| formula | space group | theory | result | experiment |
|---|---|---|---|---|
| RbNa$_2$SbO$_4$ | #121 | DFT (PBEsol) | G$_H$ 18.35 GPa; E$_{Hill}$ 47.55 GPa; elastic stiffness coefficient c$_{11}$ 88.87 GPa; elastic stiffness coefficient c$_{12}$ 27.90 GPa; elastic stiffness coefficient c$_{13}$ 26.47 GPa | - |
| ordered Cd$_{0.8}$Hg$_{0.2}$Te | #160 | PBEsol0+SOC | calculated minimum direct energy gap 1.301 eV | Cd0.8Hg0.2Te (alloy, F-43m): band gap 1.05 eV (300 K, optical transmission) |